Experiment gives ZrGeO4 (I41/a) a volume of 10.41 Å³/atom (diffraction). When orthorhombic zirconium germanate (ZrGeO₄) (No. 65) is calculated with r2SCAN, the volume per atom is 11.1 Å^3/atom.
When Nb2O5 (C2/m) is measured, the volume is 14.64 Å³/atom (diffraction). When R-Nb2O5 (C2/m) is calculated with r2SCAN, the volume per atom is 14.0 Å^3/atom.
We ran vdW-DF2 on tetragonal WTi₂P₂ (No. 127) and found that its volume per atom is 15.3 Å^3/atom.
We ran SevenNet-l3i5 (machine-learned potential) on tetragonal ordered MnIn₀.₅Ga₀.₅ (No. 123) and found that its volume per atom is 15.4 Å^3/atom.
We ran HSE06 on monoclinic ordered Na₀.₅Li₀.₅VSe₁.₅S₀.₅ (No. 12) ((001)-plane biaxial strain: -1.5%) and found that its volume per atom is 16.6 Å^3/atom.
We ran PBEsol on Ta2CoCu (I4/mmm) and found that its volume per atom is 14.2 Å^3/atom.
When monoclinic SnPb₂CaTe₃S (No. 6) is calculated with r2SCAN, the volume per atom is 32.3 Å^3/atom.
When trigonal TlScSe₂O₈ (No. 164) is calculated with HSE06, the volume per atom is 18.1 Å^3/atom.
When monoclinic AuPTe (No. 8) (under uniaxial strain of +2.4% in the [010] direction) is calculated with PBEsol, the volume per atom is 21.9 Å^3/atom.
We ran PBEsol on YScNb3C4 (Cm) (-2.4% biaxial strain in the (001) plane) and found that its volume per atom is 12.8 Å^3/atom.
We ran r2SCAN on monoclinic ordered GeS₀.₄Se₀.₂Te₀.₄ (No. 12) and found that its volume per atom is 22.9 Å^3/atom.
We ran r2SCAN on hexagonal SnZr₂ (No. 194) and found that its volume per atom is 22.1 Å^3/atom.
When monoclinic ordered Ta₀.₅Nb₀.₅WSi₂C₄ (No. 8) is calculated with PET-OMAD-S (machine-learned potential), the volume per atom is 11.8 Å^3/atom.
We ran HSE06 on monoclinic NiW₂TiSi₄ (No. 6) (under uniaxial strain of +1.2% in the [010] direction) and found that its volume per atom is 13.6 Å^3/atom.
We ran rigid-ion Morse (force field) on orthorhombic FeMgLiO₃ (No. 44) and found that its volume per atom is 8.8 Å^3/atom.
When Nb3Sn (Pm-3n) is measured, the volume is 18.33 Å³/atom (diffraction). We ran r²SCAN+SOC on cubic niobium-tin and found that its volume per atom is 18.6 Å^3/atom.
We ran PET-OMat-S (machine-learned potential) on NiIn5 (I4/mcm) (-0.75% biaxial strain in the (001) plane) and found that its volume per atom is 22.8 Å^3/atom.
We ran vdW-DF-cx on In2ZrCl6 (P-31m) (at 1.5 GPa) and found that its volume per atom is 27.9 Å^3/atom.
We ran SevenNet-0 (machine-learned potential) on tetragonal In₂Pb₃O₅Se (No. 123) and found that its volume per atom is 18.2 Å^3/atom.
When tetragonal FeSi₅ (No. 140) ((001)-plane biaxial strain: -2%) is calculated with r²SCAN+rVV10, the volume per atom is 12.5 Å^3/atom.
We ran r2SCAN on TaFeN4 (P21212) and found that its volume per atom is 8.9 Å^3/atom.
When Au3In4Sn (P4mm) is calculated with PBEsol, the volume per atom is 21.7 Å^3/atom.
When rhombohedral InLaBi₂O₆ (No. 146) is calculated with MACE-MPA-0+D3(BJ) (machine-learned potential), the volume per atom is 15.8 Å^3/atom.
When monoclinic HfIn₂Br₂I₄ (No. 12) ((100)-plane biaxial strain: -1.5%) is calculated with r2SCAN, the volume per atom is 37.8 Å^3/atom.